Calculated properties

Within PBE, WMoCuAl5 (space group P4/mmm) is found to have an average DOS within approximately ±0.4 eV of the Fermi level of 0.162 states/eV per atom.
A substitutional Sb dopant (Sb_{Ge}) in Ge (space group #206) (3.12% Sb doping) was studied in PBE (remark: doubtful), where its average DOS within approximately ±0.4 eV of the Fermi level equals 0.260 states/eV per atom.
Within PBE, LiAuCu (space group #74) is found to have an average DOS within approximately ±0.4 eV of the Fermi level of 0.302 states/eV per atom.
Within PBEsol, Mg substituting for Sc in ScAu2 (space group I4/mmm) (1 in 9) is found to have an average DOS within approximately ±0.4 eV of the Fermi level of 0.356 states/eV per atom.
Within PBE, Ta3Al5 (space group #123) is found to have an average DOS within approximately ±0.4 eV of the Fermi level of 0.450 states/eV per atom.
Within PBE, C14 Laves phase TiFe2 (space group #194) is found to have an average DOS within approximately ±0.4 eV of the Fermi level of 1.252 states/eV per atom, a spin polarisation of the electronic states near the Fermi level of -10.28 % and a largest local spin magnetic moment μ_spin of 0.834 Bohr magnetons. Experiment gives TiFe2 (P63/mmc) an ordered moment of 1.4 μB (for Fe, the largest, on the 6h site, at 4 K).
A neutral Li vacancy (next to 3 Bi and 9 Li) in Li5Bi (space group R32) (24-atom cell) was studied in PBEsol, where its average DOS within approximately ±0.4 eV of the Fermi level equals 0.379 states/eV per atom.
Within PBE+D3, a neutral Li vacancy (V_{Li}) (8-fold site) in Li2AgIn2 (space group #160) (cell size N_atoms = 35) is found to have an average DOS within approximately ±0.4 eV of the Fermi level of 0.243 states/eV per atom.
Bi substituting for Se in hexagonal FeSe (space group P63/mmc) (1 in 16) was studied in LAK, where its average DOS within approximately ±0.4 eV of the Fermi level equals 0.882 states/eV per atom, its spin polarisation of the electronic states near the Fermi level equals -51.61 %, its M_tot per cell equals 54.05 Bohr magnetons and its largest local spin magnetic moment μ_spin equals 3.303 Bohr magnetons.
Within WC, Y substituting for Sc in ScTe (space group P63/mmc) (6.25% Y) is found to have an average DOS within approximately ±0.4 eV of the Fermi level of 0.636 states/eV per atom.
Within r2SCAN, W at the vanadium position (W_{V}) in Nb4V2C3 (space group #12) (25% W doping) is found to have an average DOS within approximately ±0.4 eV of the Fermi level of 0.452 states/eV per atom.
In at the Pt position (In_{Pt}) in C15 CaPt2 (space group #227) (substitution level 1/16) was studied in r2SCAN+rVV10, where its average DOS within approximately ±0.4 eV of the Fermi level equals 0.512 states/eV per atom.
ZnFe15 (space group #221) was studied in AM05, where its average DOS within approximately ±0.4 eV of the Fermi level equals 0.998 states/eV per atom, its spin polarisation of the electronic states near the Fermi level equals -1.89 % and its largest local spin magnetic moment μ_spin equals 2.342 Bohr magnetons.
MgCo6Ge6 (space group P6/mmm) was studied in RPBE, where its average DOS within approximately ±0.4 eV of the Fermi level equals 0.548 states/eV per atom.
P at the C position (P_{C}) in Ge2SiC (space group #25) (6.25% P doping) was studied in PBE (remark: doubtful: the cells may differ in a second way, such as a distortion that only some of them made, so their differences needn't come from the stated change), where its average DOS within approximately ±0.4 eV of the Fermi level equals 0.209 states/eV per atom.
Zr at the Hf position (Zr_{Hf}) in HfNbO4 (space group #115) (substitution level 1/4) was studied in PBEsol (remark: doubtful), where its average DOS within approximately ±0.4 eV of the Fermi level equals 0.512 states/eV per atom.
Within PBEsol, CdMg4SeTe4 (space group R-3m) is found to have an average DOS within approximately ±0.4 eV of the Fermi level of 0.129 states/eV per atom.
Ti3W3Al2C4 (space group #164) was studied in r2SCAN, where its average DOS within approximately ±0.4 eV of the Fermi level equals 0.330 states/eV per atom.
Within SCAN, B at the C position (B_{C}) (site 2 of 2) in Si3C2 (space group #166) (substitution level 1/16) is found to have an average DOS within approximately ±0.4 eV of the Fermi level of 0.077 states/eV per atom.
S substituting for Se (site 2 of 4) in PtPd3Te4Se4 (space group P3m1) (1 in 12) was studied in PBE, where its average DOS within approximately ±0.4 eV of the Fermi level equals 0.410 states/eV per atom.
Within PBEsol, δ′-Ti2N (space group I41/amd) is found to have an average DOS within approximately ±0.4 eV of the Fermi level of 0.468 states/eV per atom.
La substituting for Ba in BaMn2As2 (space group I4/mmm) (1 in 5) was studied in r2SCAN (remark: doubtful), where its average DOS within approximately ±0.4 eV of the Fermi level equals 0.221 states/eV per atom.
PtPdSi (space group #119) was studied in PBEsol, where its average DOS within approximately ±0.4 eV of the Fermi level equals 0.402 states/eV per atom.
Cd at the Al position (Cd_{Al}) in RuCuAl4 (space group #97) (25% Cd doping) was studied in rev-vdW-DF2 (remark: doubtful: the cells may differ in a second way, such as a distortion that only some of them made, so their differences needn't come from the stated change), where its average DOS within approximately ±0.4 eV of the Fermi level equals 0.425 states/eV per atom.
A neutral Si vacancy (V_{Si}) (next to 4 Co, 2 Ni and 2 Si) in CoNiSi2 (space group #26) (cell size N_atoms = 32) was studied in LDA, where its average DOS within approximately ±0.4 eV of the Fermi level equals 0.442 states/eV per atom.
InGaAsN (space group #25) was studied in PBE, where its average DOS within approximately ±0.4 eV of the Fermi level equals 0.246 states/eV per atom and its alloy formation enthalpy from the P-4m2 parent compounds InGaN2 and InGaAs2 equals 236.8 meV/atom.
Within LDA, Au at the Pd position (Au_{Pd}) in Heusler LiPd2Ge (substitution level 1/16) is found to have an average DOS within approximately ±0.4 eV of the Fermi level of 0.449 states/eV per atom.
ZrTi2N3 (space group #10) was studied in PBEsol, where its average DOS within approximately ±0.4 eV of the Fermi level equals 0.397 states/eV per atom.
Within optB88-vdW, AgCu2Sn (space group #11) is found to have an average DOS within approximately ±0.4 eV of the Fermi level of 0.246 states/eV per atom.
Within LDA, Br at the S position (Br_{S}) (next to 1 Mo and 2 Ta) in TaMo2ReS8 (space group #25) (substitution level 1/16) is found to have an average DOS within approximately ±0.4 eV of the Fermi level of 0.287 states/eV per atom.
Mo substituting for Zr in HfZrC2 (space group R-3m) (under +1% of biaxial strain in the (0001) plane ({111} on the underlying cubic axes), 1 in 8) was studied in PBE, where its average DOS within approximately ±0.4 eV of the Fermi level equals 0.212 states/eV per atom.
SrCaIr3O8 (space group R3m) was studied in optB86b-vdW (remark: doubtful: the average over energy may be far from the value at the Fermi level itself, and can even change the other way), where its average DOS within approximately ±0.4 eV of the Fermi level equals 0.475 states/eV per atom.